DFT results

Crystal & Space group & Case & experiment & Functional & Remark & Calculated band-gap energy [eV] \\
\hline
Pb$_2$ScNaO$_6$ & R3, #146 & - & - & HSE12s & - & 2.1 \\
BaCa3O4 & Cmmm & - & - & DD-r2SCANH & - & 5.5 \\
AlAg$_2$BS$_4$ & I-4, #82 & under biaxial strain of +0.75% in the (001) plane & - & LAK & - & 2.9 \\
NaCdPSe4 & I-4 & - & - & DSH & - & 3.7 \\
Sc$_2$MgO$_4$ & R3m, #160 & lattice parameters set to MgGa$_2$O$_4$ values & - & WC & - & 4.0 \\
AlZr$_2$C & R-3m, #166 & - & - & DFT-HSE06 & - & 0.0 \\
AlFeO$_4$ & P2$_1$/c, #14 & - & - & DFT-HSE06 & not the ground state; doubtful & 0.5 \\
Heusler GaCo$_2$Fe & - & uniaxial strain ∥ [111]: +1.5%, transverse dimensions constant & unstrained GaCo2Fe (Fm-3m): band gap = 0 eV (metallic, no gap) & DFT-HSE06 & - & 0.0 \\
Ta$_2$O$_5$ & Cmmm, #65 & at a pressure of 1.5 GPa & Ta2O5 (phase not stated) at ambient pressure: band gap = 3.85 eV (crystalline) & vdW-DF2 & - & 2.1 \\
LaSc5O9 & Cm & -0.8% uniaxial strain along [010] & - & DFT-r2SCAN & - & 3.6 \\
ordered TiS$_{0.25}$Te$_{1.75}$ & P3m1, #156 & - & - & DFT (LDA) & - & 0.0 \\
B$_7$NAs$_6$ & I-4m2, #119 & - & - & DFT-PBEsol & - & 0.2 \\
Au$_2$Nb$_3$ & I4/mmm, #139 & under biaxial strain of -2.4% in the (001) plane & - & DFT-PBEsol & - & 0.0 \\
BiNiSe & Pmn2$_1$, #31 & - & - & DFT (LDA) & - & 0.0 \\
In$_3$NAs$_2$ & P3m1, #156 & under biaxial strain of -1% in the (10-10) plane & - & DFT-HSE06 & - & 0.0 \\
SnAg$_3$ & Pm-3m, #221 & - & SnAg3 (Pmmn): band gap = 0 eV (a metal, no gap) & DFT-r2SCAN & - & 0.0 \\
Na$_2$RbSbO$_4$ & I-42m, #121 & - & - & mTASK & - & 5.2 \\
alpha-Ti & - & +3.6% shear, axes [0001] and [11-20] & unstrained Ti (P63/mmc): band gap = 0 eV (a metal, no gap) & HSE03 & - & 0.0 \\
orthorhombic Bi$_2$SiO$_5$ & Cmc2$_1$, #36 & (100) in-plane biaxial strain of -1.5%, no out-of-plane cell relaxation & - & HISS & - & 4.7 \\
ThIn2F6 & P-62m & - & - & rSCAN & - & 2.5 \\
InSbS$_3$ & Cmc2$_1$, #36 & uniaxial strain ε = -1.2% along [010] & - & rVV10 & - & 0.6 \\
Al$_3$PtY$_2$ & R-3m, #166 & - & - & HSEsol & - & 0.0 \\
Zn$_5$MgS$_2$Te$_4$ & Cm, #8 & - & - & DFT-HSE06 & - & 2.2 \\
CsBrF$_2$ & R-3m, #166 & under biaxial strain of -0.75% in the (0001) plane & - & r2SCAN+D3(BJ) & - & 3.5 \\